Simulation summary

- orthorhombic Na2PdH3 (Immm): r2SCANh volume 12.2 Å³/atom
- monoclinic Li3NiCoMnO6 (C2): r2SCAN+U volume 8.4 Å³/atom
- PdPtAl (Pnma): r²SCAN volume 14.4 Å³/atom
- AgNbO3 (I4cm): r²SCAN volume 12.3 Å³/atom [experiment: AgNbO3 (Pbcm): volume = 12.15 Å³/atom (292 K, diffraction)]
- rhombohedral Ba2Fe6O11 (R3): r2SCAN+U volume 14.7 Å³/atom [experiment: Ba2Fe6O11 (Pnnm): volume = 13.97 Å³/atom (diffraction)]
- orthorhombic Pb2TiTcO6 (Amm2): r2SCAN+U volume 12.6 Å³/atom
- rhombohedral CuCr(SO4)3 (R-3): r²SCAN volume 12.3 Å³/atom
- tetragonal Ba3FeRuO7 (I4mm): r²SCAN volume 14.5 Å³/atom
- C5H4O2S2 (P-1): r2SCAN+D4 volume 12.1 Å³/atom
- YIn2N3 (Cmc21): r²SCAN volume 16.4 Å³/atom
- orthorhombic CsLuI2Cl2 (Cmcm): r2SCAN+rVV10 volume 44.4 Å³/atom
- hexagonal Sc2TiBe3Si3 (P-62m): r²SCAN volume 14.2 Å³/atom
- cubic MgAg2Sn (Fm-3m): GGA-PBE volume 20.2 Å³/atom
- rhombohedral NdAlO3: GGA-PBE volume 10.9 Å³/atom [experiment: volume = 10.69 Å³/atom (diffraction)]
- hexagonal Np2Ti (P6/mmm): r²SCAN volume 18.9 Å³/atom
- tetragonal BaCu2As2 (I4/mmm): DFT-LDA volume 19.1 Å³/atom